According to r2SCAN meta-GGA, NiFe₂W (P4/mmm) has a formation energy of 0.19 eV atom⁻¹.
According to GGA-PBEsol, gallium antimonide (GaSb) (I4̄m2) has a bulk modulus K of 62 GPa. Experimentally, GaSb (4-coordinated, F-43m) has a bulk modulus of 56.1 GPa.
According to GGA-PBEsol, Si₄AsN₃O₂ (Cc) (P1 configuration, 31% heteroatomic pairs) has a formation energy of -1.36 eV atom⁻¹.
At the HSE06 hybrid DFT level, NiTa₄ (I4/m) shows a formation energy of 0.03 eV atom⁻¹.
According to GGA-PBEsol, GaSe (Fm-3m) has a calculated band-gap energy of 0.00 eV. In the lab, GaSe (P-6m2) shows a band gap of 2.0 eV (300 K).
According to HSE06 hybrid DFT, Mg4CdSnS6 (P2/m) has a formation energy of -1.19 eV atom⁻¹.
At the SevenNet-l3i5 (machine-learned potential) level, MoCrCN (P3m1) ((0001) biaxial strain, ε = -2%) shows an E_strain of 16.77 meV/atom and an average in-plane stress (tensile positive) of -14.36 GPa.
At the GFN1-xTB (tight binding) level, In₃PAs₂ (Imm2) ((001) biaxial strain, ε = +1.6%) shows a mean atomic volume of 27.8 Å3/atom.